Calculated properties

PBEsol predicts that wurtzite cadmium oxide (+2% uniaxial strain along [1-100]) (remark: without LO-TO splitting) has an ω_max(Γ) of 424 cm-1. Experiment gives unstrained CdO (rocksalt, Fm-3m) a highest zone-centre phonon of 262 cm⁻¹ (infrared measurements).
PBEsol predicts that Ga2BP3 in Cmc21 (+1.5% uniaxial strain along [010]) has an energy relative to the unstrained structure of 2.260 meV atom⁻¹ and a longitudinal stress in uniaxial tension (+) or compression (−) of 2.874 GPa.
Stillinger-Weber (force field) predicts that Hg6ZnS2Se5 in R3m, no. 160 (remark: without LO-TO splitting) has an ω_max(Γ) of 339 cm-1.
HSE06 predicts that Mn3Pb in Pm-3m, no. 221 (remark: not the ground state) has an average volume per atom of 20.3 Å³ per atom.
TASK predicts that ordered NaMgP0.5Sb0.5 in P4mm, no. 99 has a CBM effective mass of 0.46 m_e.
r²SCAN+SOC predicts that SrWS4 in I4_1/a, no. 88 has a theoretical Eg^dir of 1.501 eV.
PBEsol gives L10 PdCu (remark: doubtful) a density of states N(E) averaged over approximately EF ± 0.4 eV of 1.111 states/eV per atom.
PBEsol predicts that AgMg2GaO4 in I-42m, no. 121 (+3.38% shear strain between [001] and [100]) (remark: without LO-TO splitting) has an ω_max(Γ) of 630 cm-1.
LDA gives KAgSnCl6 in P312, no. 149 a formation energy per atom of -1.23 eV/atom.
PET-OMat-S (machine-learned potential) predicts that AlB3P2As2 in P3m1, no. 156 (-1% biaxial strain in the (0001) plane) (remark: without LO-TO splitting) has an ω_max(Γ) of 732 cm-1.
HSE06 predicts that ordered Cd0.25Hg0.5Zn0.25S0.75Se0.25 in Pm, no. 6 has an average distance between Cd and its 4 nearest neighbours of 2.561 angstrom and an average distance between Hg and its 4 nearest neighbours of 2.586 angstrom.
r2SCAN gives ordered TiPdAuIn0.5Al0.5 in P-4m2, no. 115 an a-axis length of 4.425 angstrom, a cell parameter along the c axis of 6.719 angstrom, a density ρ of 10.66 g/cm^3 and a mean nearest-neighbor separation of 2.724 angstrom.
PBEsol gives MnFe5P in P4/mmm, no. 123 (remark: doubtful) a min. optical phonon freq. at Γ (imag. as negative) of 165.6 cm-1.
PBEsol gives PbF3 in Fm-3m, no. 225 a theoretical energy gap of 1.79 eV.
HSE06 predicts that Sr4SbPBr2 in I-4m2 (at 1 GPa) has an average volume per atom of 33.2 Å³ per atom.
PBEsol gives orthorhombic zirconium molybdate (-1.6% biaxial strain in the (001) plane) an average volume per atom of 17.7 Å³ per atom. Measurements on unstrained ZrMo2O8 (Pmn21) find a volume of 17.87 Å³/atom (diffraction).
LDA predicts that Hf2WAg in P4/mmm has an average volume per atom of 17.9 Å³ per atom.
SevenNet-l3i5+D3(BJ) (machine-learned potential) gives Ca2ZnO2ClBr in I4mm, no. 107 a min. optical phonon freq. at Γ (imag. as negative) of 84.95 cm-1.
optB88-vdW gives CaSnF6 in P312, no. 149 a theoretical Eg^dir of 5.823 eV.
LDA predicts that FePb2 in Fmmm, no. 69 has a net spin moment of 0.00 μB per atom.
HSE06 gives La2NiCuGe2 in P-6m2 a theoretical energy gap of 0.00 eV.
PBEsol gives MgCdZnSeS2 in C2, no. 5 a formation energy per atom of -0.90 eV/atom.
PBEsol predicts that AgHfPd in P4/nmm, no. 129 has a theoretical energy gap of 0.00 eV.
AM05 gives CaCuGa2Si in Imm2, no. 44 a density of states N(E) averaged over approximately EF ± 0.2 eV of 0.199 states/eV per atom.